First-principles data

Compound  Symmetry  System  Method  Remark  top zone-centre optical mode [1/cm]  observed
rhombohedral ZrInSeS  R3m, No. 160  -  DFT-PBEsol  without LO-TO splitting  303  -
trigonal SrBi₂O₆  P3̄1m, No. 162  -  DFT-r2SCAN  without LO-TO splitting  575  -
monoclinic Na₄SiCN₄  C2/m, No. 12  -  DFT-PBEsol  without LO-TO splitting  1955  -
GaBP2  P3m1  +1.5% biaxial strain in the (0001) plane  PET-OMAD-S+D3(BJ) (machine-learned potential)  without LO-TO splitting  728  -
trigonal ZnCd₂Te₃  P3m1, No. 156  -  DFT-r2SCAN  without LO-TO splitting  188  -
trigonal YAlWO₆  P312, No. 149  -  DFT-r2SCAN  without LO-TO splitting  828  -
hexagonal Gd₂O₃  -  under +3.38% shear between [11̄00] and [0001]  DFT-PBEsol  without LO-TO splitting  479  unstrained Gd2O3 (Ia-3): highest zone-centre phonon 569 cm⁻¹ (powder, Raman)
tetragonal WCu₄  I4/mmm, No. 139  -  DFT-PBEsol  without LO-TO splitting  251  -
CuAl2-type In₂Cu  I4/mcm, No. 140  under +4.5% shear between [001] and [100]  MACE-MPA-0 (machine-learned potential)  without LO-TO splitting  154  -
tetragonal AuInGa₂  P4/mmm, No. 123  with the lattice vectors of AuInSn₂  PET-OMat-S (machine-learned potential)  without LO-TO splitting  112  -
tetragonal Rh₃Ga₂Al  P4/mmm, No. 123  with the lattice vectors of Co₃Ga₂Al  BEEF-vdW  without LO-TO splitting  431  -
rhombohedral Ir₄Cu₃  R3, No. 146  -  CHGNet 0.3.0 (machine-learned potential)  without LO-TO splitting  186  -
tetragonal NaCd₂AlS₄  I4̄2m, No. 121  with the lattice vectors of NaMg₂AlS₄  vdW-DF3-opt2  without LO-TO splitting  468  -
orthorhombic InGaAsSb  Pmm2, No. 25  -1.5% strain applied along the [100] axis  DFT-r2SCAN  without LO-TO splitting  240  -
tetragonal Pd₃Au  I4/mmm, No. 139  under 2 GPa pressure  DFT-HSE06  without LO-TO splitting  201  -
trigonal ZrMo₂SiC₄  P3m1, No. 156  ε_biax = +0.5% in the (101̄0) plane  DFT-r2SCAN  without LO-TO splitting  757  -
monoclinic ScO₂  C2/m, No. 12  +1.5% strain applied along the [100] axis  DFT-HSE06  without LO-TO splitting  1037  -
rhombohedral Al₂PAs  R3m, No. 160  -  DFT-PBEsol  without LO-TO splitting  417  -
AlB2  P6/mmm  +2.4% uniaxial strain along [11-20], other dimensions held  DFT-PBEsol  doubtful; without LO-TO splitting  959  unstrained AlB2 (hexagonal AlB2-type, P6/mmm): highest zone-centre phonon 980 cm⁻¹ (Raman scattering)
rhombohedral Be₃Cd₂Zn₂Se₇  R3m, No. 160  -  DFT-r2SCAN  without LO-TO splitting  552  -
trigonal YSc₃In₂N₆  P3m1, No. 156  biaxially strained by +4.5% in the (101̄0) plane, cell otherwise fixed  PET-OMat-S (machine-learned potential)  without LO-TO splitting  543  -
ZrNbSb  I4/mmm  -2% biaxial strain in the (100) plane  DFT-r2SCAN  without LO-TO splitting  247  -
tetragonal GaAl₂BN₄  I4̄2m, No. 121  ε_biax = -1% in the (001) plane  DFT-PBEsol  without LO-TO splitting  819  -
orthorhombic TaBiV₂O₁₀  Amm2, No. 38  -  PET-OMat-S (machine-learned potential)  without LO-TO splitting  933  -
Hf3CP2  Immm  -  DFT-PBEsol  without LO-TO splitting  530  -
WSSe  P-6m2  +2.4% shear strain between [1-100] and [0001]  GFN1-xTB (tight binding)  doubtful: it relaxed to a cell whose proportions differ from the given one's by over 8%; without LO-TO splitting  439  WSSe (Janus 2H-type monolayer, P3m1): highest zone-centre phonon 423 cm⁻¹ (monolayer, 10 K, Raman)
ZnZrO3  Pnma  -  DFT-r2SCAN  without LO-TO splitting  727  -
orthorhombic Co₂C  Pnnm, No. 58  ε_biax = -2.25% in the (001) plane  PET-OMat-S (machine-learned potential)  without LO-TO splitting  719  -
rhombohedral ZnCd₄S₂Se₃  R3m, No. 160  -  Stillinger-Weber (force field)  without LO-TO splitting  407  -
cubic LiZrRhSi  F4̄3m, No. 216  -  PET-MAD-S 1.6 (machine-learned potential)  without LO-TO splitting  383  -
PbZn2Te3  Imm2  on the lattice of HgZn2Te3  DFT-HSE06  without LO-TO splitting  207  -
tetragonal Be₂SnSiAs₄  I4̄, No. 82  ε_biax = +0.8% in the (110) plane  DFT-PBEsol  without LO-TO splitting  551  -